CdZn$_{2}$S$_{2}$Se in C222, #21 (biaxially strained by +1% in the (001) plane) was studied in hybrid DFT (HSE06), where its lattice parameter along the a axis equals 3.853 Å, its lattice parameter b equals 7.113 Å, its lattice parameter c equals 9.042 Å, its D$_{calc}$ equals 5.177 g/cc, its average nearest-neighbour interatomic distance equals 2.445 Å and its shortest center-to-vertex distance in the Cd coordination polyhedron equals 2.579 Å.

When In (I4/mmm) is measured, a = 3.25, c = 4.95 Å (tetragonal) and the density is 7.3 g/cm³ (distorted fcc). Within DFT (r2SCAN), body-centered tetragonal In is found to have a lattice parameter along the a axis of 3.294 Å, a lattice parameter c of 4.844 Å, a D$_{calc}$ of 7.255 g/cc, an average nearest-neighbour interatomic distance of 3.294 Å and a shortest interatomic distance involving In of 3.294 Å.

Experimentally, SnO2 (Pbcn) has a = 4.714, b = 5.727, c = 5.214 Å (powder, X-ray diffraction, on the paper's own axes). Experimentally, SnO2 (tetragonal, hexagonal or orthorhombic) has a density of 6.95 g/cm³. Within DFT (r2SCAN), alpha-PbO2-type SnO2 in Pbcn is found to have a lattice parameter along the a axis of 4.732 Å, a lattice parameter b of 5.744 Å, a lattice parameter c of 5.238 Å, a D$_{calc}$ of 7.031 g/cc, an average nearest-neighbour interatomic distance of 2.035 Å and a shortest center-to-vertex distance in the O coordination polyhedron of 2.035 Å.

Within DFT (r2SCAN), TaVPt$_{6}$ in Cmmm, #65 is found to have a lattice parameter along the a axis of 5.522 Å, a lattice parameter b of 7.974 Å, a lattice parameter c of 5.524 Å, a D$_{calc}$ of 19.15 g/cc, an average nearest-neighbour interatomic distance of 2.749 Å and a shortest center-to-vertex distance in the Pt coordination polyhedron of 2.737 Å.

Within DFT (r2SCAN), ordered ZnS$_{0.25}$Se$_{0.75}$ in I$\bar{4}$2m, #121 (+2% uniaxial strain parallel to [001]) is found to have a lattice parameter along the a axis of 5.556 Å, a lattice parameter c of 11.41 Å, a D$_{calc}$ of 5.002 g/cc, an average nearest-neighbour interatomic distance of 2.391 Å, a shortest center-to-vertex distance in the Se coordination polyhedron of 2.450 Å and a maximum first-shell bond length around selenium of 2.460 Å.

Experimentally, NiGe (Pnma) has a = 5.381, b = 3.428, c = 5.811 Å (on the paper's own axes). orthorhombic NiGe in Pnma (+0.8% biaxial strain in the (010) plane) was studied in DFT (r2SCAN), where its lattice parameter along the a axis equals 5.325 Å, its lattice parameter b equals 3.427 Å, its lattice parameter c equals 5.857 Å, its D$_{calc}$ equals 8.161 g/cc, its average nearest-neighbour interatomic distance equals 2.329 Å and its shortest center-to-vertex distance in the Ge coordination polyhedron equals 2.329 Å.

LaLuScAg$_{3}$ in I4/mmm, #139 was studied in DFT (r2SCAN), where its lattice parameter along the a axis equals 5.005 Å, its lattice parameter c equals 22.02 Å, its D$_{calc}$ equals 8.217 g/cc and its average nearest-neighbour interatomic distance equals 3.026 Å.

Within r2SCAN+D3(BJ), Sn3PtS6Se2 in P3m1 (+2.4% uniaxial strain along [11-20]) is found to have a lattice parameter along the a axis of 3.675 Å, a lattice parameter c of 23.31 Å, a D$_{calc}$ of 5.411 g/cc, an average nearest-neighbour interatomic distance of 2.537 Å, a shortest center-to-vertex distance in the Sn coordination polyhedron of 2.553 Å and a maximum first-shell bond length around tin of 2.681 Å.

Within hybrid DFT (HSE06), Ga$_{5}$P$_{3}$Se$_{3}$ in Pmm2, #25 is found to have a lattice parameter along the a axis of 3.867 Å, a lattice parameter b of 11.60 Å, a lattice parameter c of 5.528 Å, a D$_{calc}$ of 4.542 g/cc, an average nearest-neighbour interatomic distance of 2.372 Å and a mean interatomic distance between gallium and its 4 nearest neighbouring atoms of 2.394 Å.

Experimentally, Sr2AlNbO6 (Fm-3m) has a = 7.786 Å (experimental cell edge). Within DFT (r2SCAN), Sr2AlNbO6 in Fm-3m is found to have a lattice parameter along the a axis of 7.787 Å, a D$_{calc}$ of 5.501 g/cc, an average nearest-neighbour interatomic distance of 2.087 Å, a shortest center-to-vertex distance in the Nb coordination polyhedron of 1.982 Å and a maximum first-shell bond length around niobium of 1.982 Å.

Within DFT (r2SCAN), Sr$_{2}$AuSb in Fm$\bar{3}$m, #225 is found to have a lattice parameter along the a axis of 7.889 Å, a D$_{calc}$ of 6.682 g/cc, an average nearest-neighbour interatomic distance of 3.416 Å and a shortest interatomic distance involving Au of 3.416 Å.

Measurements on MnAl (P4/mmm) find a = 2.77, c = 3.54 Å (τ, tetragonally distorted CsCl type). Measurements on MnAl (τ (L1_0), P4/mmm) find a density of 5.2 g/cm³. MnAl in P4/mmm was studied in DFT (PBEsol), where its lattice parameter along the a axis equals 2.949 Å, its lattice parameter c equals 2.844 Å, its D$_{calc}$ equals 5.501 g/cc, its average nearest-neighbour interatomic distance equals 2.524 Å, its shortest center-to-vertex distance in the Al coordination polyhedron equals 2.524 Å and its maximum first-shell bond length around aluminum equals 2.524 Å.

Within DFT (r2SCAN), InGa$_{2}$N$_{2}$As in Imm2, #44 (biaxially strained by -1.5% in the (001) plane) is found to have a lattice parameter along the a axis of 3.435 Å, a lattice parameter b of 3.574 Å, a lattice parameter c of 15.43 Å, a D$_{calc}$ of 6.262 g/cc, an average nearest-neighbour interatomic distance of 2.093 Å and a shortest center-to-vertex distance in the As coordination polyhedron of 2.358 Å.

Pb$_{3}$ZnSeTe$_{3}$ in Amm2, #38 was studied in DFT (r2SCAN), where its lattice parameter along the a axis equals 4.463 Å, its lattice parameter b equals 12.07 Å, its lattice parameter c equals 9.834 Å, its D$_{calc}$ equals 7.198 g/cc, its average nearest-neighbour interatomic distance equals 2.807 Å and its mean interatomic distance between lead and its 2 nearest neighbouring atoms equals 2.965 Å.

When Sc2RuIn (P4/mmm) at ambient pressure is measured, a = 3.303, c = 7.052 Å (293 K, diffraction). Within DFT (r2SCAN), Sc$_{2}$RuIn in P4/mmm, #123 (under 4.5 GPa pressure) is found to have a lattice parameter along the a axis of 3.268 Å, a lattice parameter c of 6.951 Å, a D$_{calc}$ of 6.840 g/cc, an average nearest-neighbour interatomic distance of 2.824 Å, a shortest center-to-vertex distance in the Ru coordination polyhedron of 2.749 Å and a maximum first-shell bond length around ruthenium of 2.749 Å.

Within DFT (r2SCAN), GaIn6P2As5 in R3m is found to have a lattice parameter along the a axis of 4.234 Å, a lattice parameter c of 72.71 Å, a D$_{calc}$ of 5.274 g/cc and an average nearest-neighbour interatomic distance of 2.562 Å.

Co$_{3}$Ni in Pm$\bar{3}$m, #221 (under 1.5 GPa pressure) was studied in DFT (r2SCAN), where its lattice parameter along the a axis equals 3.490 Å, its D$_{calc}$ equals 9.199 g/cc, its average nearest-neighbour interatomic distance equals 2.468 Å, its shortest center-to-vertex distance in the Co coordination polyhedron equals 2.468 Å, its maximum first-shell bond length around cobalt equals 2.468 Å and its volume strain ε$_{V}$ equals -0.661 %.

Within DFT (r2SCAN), Al$_{2}$BAs$_{3}$ in P3m1, #156 (biaxially strained by +3% in the (0001) plane) is found to have a lattice parameter along the a axis of 3.928 Å, a lattice parameter c of 9.363 Å, a D$_{calc}$ of 3.843 g/cc, an average nearest-neighbour interatomic distance of 2.299 Å, a shortest center-to-vertex distance in the As coordination polyhedron of 2.076 Å and a maximum first-shell bond length around arsenic of 2.460 Å.

Within DFT (r2SCAN), ordered Sn$_{0.25}$Ge$_{0.75}$ in P$\bar{4}$m2, #115 is found to have a lattice parameter along the a axis of 4.172 Å, a lattice parameter c of 5.926 Å, a D$_{calc}$ of 5.418 g/cc and an average nearest-neighbour interatomic distance of 2.530 Å.

Within DFT (r2SCAN), Sr$_{2}$N$_{2}$Cl in C2/c, #15 is found to have a lattice parameter along the a axis of 14.65 Å, a lattice parameter b of 4.105 Å, a lattice parameter c of 6.781 Å, a D$_{calc}$ of 3.979 g/cc, an average nearest-neighbour interatomic distance of 2.086 Å and a lattice parameter β (conventional cell) of 102.4 degrees.

Within r2SCAN+D3(BJ), InSbS$_{3}$ in C2/m, #12 is found to have a lattice parameter along the a axis of 18.93 Å, a lattice parameter b of 3.983 Å, a lattice parameter c of 6.464 Å, a D$_{calc}$ of 4.542 g/cc, an average nearest-neighbour interatomic distance of 2.532 Å and a lattice parameter β (conventional cell) of 93.31 degrees.

In the lab, unstrained PbF4 (I4/mmm) shows a = 4.247, c = 8.028 Å and a density of 6.7 g/cm³. PbF$_{4}$ in I4/mmm, #139 (biaxially strained by +0.5% in the (001) plane) was studied in rev-vdW-DF2, where its lattice parameter along the a axis equals 4.355 Å, its D$_{calc}$ equals 6.200 g/cc, its average nearest-neighbour interatomic distance equals 2.065 Å, its shortest center-to-vertex distance in the Pb coordination polyhedron equals 1.990 Å, its maximum first-shell bond length around lead equals 2.178 Å and its strain perpendicular to the (001) plane equals -0.057 %.

As measured, KC4N3 (P-1) has a = 3.85, b = 8.675, c = 8.846 Å (single crystal, 203 K, single-crystal X-ray diffraction, on the paper's own axes). KC$_{4}$N$_{3}$ in P$\bar{1}$, #2 was studied in DFT (r2SCAN), where its lattice parameter along the a axis equals 3.851 Å, its lattice parameter b equals 8.703 Å, its lattice parameter c equals 8.839 Å, its D$_{calc}$ equals 1.500 g/cc, its average nearest-neighbour interatomic distance equals 1.404 Å and its mean interatomic distance between potassium and its 7 nearest neighbouring atoms equals 2.892 Å.

Within r2SCAN+D3(BJ), Hf$_{2}$TiTe$_{6}$ in P$\bar{3}$m1, #164 (biaxially strained by +1% in the (0001) plane) is found to have a lattice parameter along the a axis of 3.948 Å, a lattice parameter c of 19.91 Å, a D$_{calc}$ of 7.234 g/cc, an average nearest-neighbour interatomic distance of 2.850 Å, a shortest center-to-vertex distance in the Te coordination polyhedron of 2.798 Å and a maximum first-shell bond length around tellurium of 2.877 Å.

Experimentally, ZnSnP2 (I-42d) at ambient pressure has a = 5.65, c = 11.3 Å. Experimentally, ZnSnP2 (chalcopyrite, I-42d) at ambient pressure has a density of 4.53 g/cm³ (from lattice constants). chalcopyrite ZnSnP$_{2}$ in I$\bar{4}$2d, #122 (under 1 GPa pressure) was studied in DFT (r2SCAN), where its lattice parameter along the a axis equals 5.622 Å, its lattice parameter c equals 11.27 Å, its D$_{calc}$ equals 4.585 g/cc, its average nearest-neighbour interatomic distance equals 2.403 Å, its shortest center-to-vertex distance in the P coordination polyhedron equals 2.367 Å and its maximum first-shell bond length around phosphorus equals 2.510 Å.

Within DFT (r2SCAN), ordered Ga$_{0.25}$Al$_{0.75}$P$_{0.25}$As$_{0.75}$ in Amm2, #38 (biaxially strained by +3% in the (001) plane) is found to have a lattice parameter along the a axis of 4.096 Å, a lattice parameter b of 8.190 Å, a lattice parameter c of 10.92 Å, a D$_{calc}$ of 3.686 g/cc, an average nearest-neighbour interatomic distance of 2.441 Å and a shortest center-to-vertex distance in the As coordination polyhedron of 2.462 Å.

Within DFT (r2SCAN), Ca2NiRh in Immm (remark: doubtful: the k-mesh, or the interpolation on it, may be too coarse) is found to have a lattice parameter along the a axis of 4.792 Å, a lattice parameter b of 4.783 Å and a lattice parameter c of 6.810 Å.

Cd$_{3}$Zn$_{4}$Se$_{7}$ in R3m, #160 (biaxially strained by -2% in the (0001) plane) was studied in hybrid DFT (HSE06), where its lattice parameter along the a axis equals 4.073 Å, its lattice parameter c equals 72.87 Å, its D$_{calc}$ equals 5.481 g/cc, its average nearest-neighbour interatomic distance equals 2.503 Å, its shortest center-to-vertex distance in the Cd coordination polyhedron equals 2.596 Å and its maximum first-shell bond length around cadmium equals 2.640 Å.

TiSnS$_{3}$Se in Pm, #6 was studied in rVV10, where its lattice parameter along the a axis equals 5.775 Å, its lattice parameter b equals 3.617 Å, its lattice parameter c equals 6.511 Å, its D$_{calc}$ equals 4.173 g/cc, its average nearest-neighbour interatomic distance equals 2.526 Å and its lattice parameter β (conventional cell) equals 91.00 degrees.

Sc2Zr2Ag in I4/mmm was studied in DFT (r2SCAN), where its lattice parameter along the a axis equals 3.216 Å, its lattice parameter c equals 21.37 Å, its D$_{calc}$ equals 5.713 g/cc and its average nearest-neighbour interatomic distance equals 3.077 Å.

As measured, unstrained PtTe (R-3m) has a = 3.963, c = 19.98 Å (diffraction). PtTe in R$\bar{3}$m, #166 (-1.2% uniaxial strain parallel to [1$\bar{1}$00]) was studied in r2SCAN+D3(BJ), where its lattice parameter along the a axis equals 3.927 Å, its lattice parameter c equals 20.28 Å, its D$_{calc}$ equals 11.77 g/cc, its average nearest-neighbour interatomic distance equals 2.595 Å, its shortest center-to-vertex distance in the Pt coordination polyhedron equals 2.595 Å and its maximum first-shell bond length around platinum equals 2.724 Å.

ordered Mg$_{0.25}$Zn$_{0.75}$S$_{0.5}$Te$_{0.5}$ in C2, #5 (+0.8% uniaxial strain parallel to [100]) was studied in hybrid DFT (HSE06), where its lattice parameter along the a axis equals 13.08 Å, its lattice parameter b equals 5.824 Å, its lattice parameter c equals 5.863 Å, its D$_{calc}$ equals 4.476 g/cc, its average nearest-neighbour interatomic distance equals 2.457 Å and its shortest center-to-vertex distance in the Te coordination polyhedron equals 2.637 Å.